Computed values

formula & symmetry & system & theory & remark & result & lab value \\
\hline
LiGaSSe & P3m1 & neutral S vacancy, 36-atom cell, from the pure elements & DFT (PBE) & doubtful & defect formation energy 2.2 eV & - \\
α-molybdenum diboride & P6/mmm, no. 191 & O_B, 1 out of 16 & DFT (LDA) & - & density of states N(E) averaged over approximately EF ± 0.4 eV 0.462 states/eV per atom & - \\
Sc3Ga2N5 & I4/mmm & - & DFT (PBEsol) & - & lattice constant a 3.111 angstrom; c 21.93 angstrom; crystal density 5.387 g cm⁻³; mean nearest-neighbor separation 2.165 angstrom; minimum distance between any two atoms 2.157 angstrom & - \\
ZnCdO₂ & R3m, no. 160 & - & DFT (LDA) & - & calculated band gap 0.0 eV & - \\
BaZnAsF & P4/nmm & neutral As vacancy, 32-atom cell, from the pure elements & WC & doubtful: it includes the strain energy of another functional's geometry & defect formation energy 3.0 eV & - \\
In2S3 & R-3c & (10-11) surface, 8.2 Å film & DFT (PBE) & - & E_surf 0.1 J/m2 & - \\
AlIn₂Sb₂As & Imm2, no. 44 & - & DFT (PBE) & doubtful: the gap is so narrow that the bands may be crossed or inverted & calculated band gap 0.1 eV & - \\
alpha-germanium(II) selenide & Pnma, no. 62 & two-dimensional (2D) nanosheet, thickness of 3 layers & DFT (LDA) & - & calculated band gap 0.8 eV & GeSe (Pnma): band gap = 1.26 eV (nanostructure, 4 layers, diffuse reflectance) \\
VSe2 & P-3m1 & - & vdW-DF-cx & not the ground state & density of states N(E) averaged over approximately EF ± 0.2 eV 0.798 states/eV per atom; mean Fermi velocity ⟨vF⟩ 3.044 10⁵ m/s; max. atomic spin moment ms 0.000 μB & - \\
(101̄0) wurtzite aluminium arsenide surface & P6₃mc, no. 186 & 13.9 Å thick & DFT (LDA) & doubtful: it includes the strain energy of another functional's geometry & E_surf 0.8 J/m2 & - \\
Cd2HgS2Te & P3m1 & (11-20) surface, 6.4 Å film & PET-OMAD-S (machine-learned potential) & - & E_surf 0.3 J/m2 & - \\
WSSe & C2/m, no. 12 & - & PET-MAD-S 1.6+D3(BJ) (machine-learned potential) & - & mean atomic volume 19 Å³/atom & - \\